DFT results

HSE06 predicts that α-lead orthovanadate has a computed E$_g$ of 3.96 eV.
r²SCAN gives PbCsBrCl$_2$ (P4/mmm, no. 123) (-3% (100) biaxial strain, out-of-plane dimension fixed) a computed E$_g$ of 1.90 eV. Measurements on unstrained PbCsBrCl2 (alloy, Pnma) find a band gap of 2.88 eV.
PBEsol+U predicts that VTiO$_4$ (Cm, no. 8) ((010) plane strained biaxially by +1.2%) has a maximum local spin moment of 1.045 μ_B.
MACE-MPA-0 (machine-learned potential) gives AlSc$_3$N$_4$ (R$\bar{3}$m, no. 166) a frequency of the lowest Γ-point optical mode (negative values denote imaginary frequencies) of 150.7 1/cm.